DFT results

La6Au5Sn (Cmmm) by r2SCAN → mean Bader charge (La) 1.46 e, mean Bader charge (Au) -1.49 e, mean Bader charge (Sn) -1.31 e
GeNiY2 (P2_1/m) by r2SCAN → states at the Fermi level 0.26 per eV per atom
Zr5Si2Te (I4/mcm) by r2SCAN → nearest neighbours (Si–Si) 2.56 Å, nearest neighbours (Zr–Si) 2.75 Å, nearest neighbours (Zr–Te) 2.98 Å
AlNSc2Zr (P4/mmm) by r2SCAN → interband ε2 (0.5 eV) 6.5, interband ε2 (0.75 eV) 2.1, interband ε2 (1 eV) 8.5, interband ε2 (1.25 eV) 10, interband ε2 (1.5 eV) 11, interband ε2 (2 eV) 26
Br6H8N2Os (I4/mmm) by r2SCAN+rVV10 shifted to the HSE06 gap → refractive index at long wavelengths 2.12, electronic permittivity 4.48, refractive index at 589 nm 2.38, birefringence at long wavelengths 0.123, birefringence at 589 nm 0.280, onset of direct absorption at 1 per μm 2.53 eV
Al2BaZn (R-3m) by r2SCAN → shear modulus 28.7 GPa, Young's modulus 70.1 GPa, Poisson ratio 0.22, density 4.07 g/cm³, hydrostatic bulk modulus 41.7 GPa, universal anisotropy index 1.0
LiNbO3-type manganese titanate by r2SCAN+U → shear modulus 75.6 GPa, Young's modulus 198 GPa, Poisson ratio 0.31, density 4.65 g/cm³, hydrostatic bulk modulus 169 GPa, universal anisotropy index 0.36 [experiment: density 4.68 g/cm³ (LiNbO3 structure (MnTiO3-II)), bulk modulus 179 GPa (powder, 300 K, X-ray diffraction in a diamond anvil cell)]
InSe6Ta3 (P6_3/mcm) by r2SCAN+rVV10 → mean Bader charge (In) 0.75 e, mean Bader charge (Ta) 1.57 e, mean Bader charge (Se) -0.91 e
Mo4O24P5 (Cc) by r2SCAN+U → net moment 0.03 μB per atom
Al16La2Pt9 (Immm) by r2SCAN → mean Bader charge (La) 1.56 e, mean Bader charge (Pt) -3.69 e, mean Bader charge (Al) 1.88 e
Al2La3Ni3 (Pnma) by r2SCAN → electrons per atom (filled shells, La 5d) 2.3, band centre from the Fermi level (filled shells, La 5d) -1.94 eV, electrons per atom (filled shells, La 4f) 0.2, band centre from the Fermi level (filled shells, La 4f) -1.43 eV, electrons per atom (filled shells, Ni 3d) 8.9, band centre from the Fermi level (filled shells, Ni 3d) -1.93 eV
As2BaCo (Fmm2) by r2SCAN → electrons per atom (filled shells, As 4p) 4.0, band centre from the Fermi level (filled shells, As 4p) -3.22 eV